DFT results

* bulk Janus 3R-MoSSe: vdW-DF2 (remark: without LO-TO splitting) highest zone-center phonon 391 cm⁻¹; vs measured: MoSSe (Janus 2H-type monolayer, P3m1): highest zone-centre phonon = 444 cm⁻¹ (monolayer, 10 K, Raman)
* orthorhombic FeS2, +1.6% uniaxial strain along [001]: PBE0 theoretical smallest direct gap 3.356 eV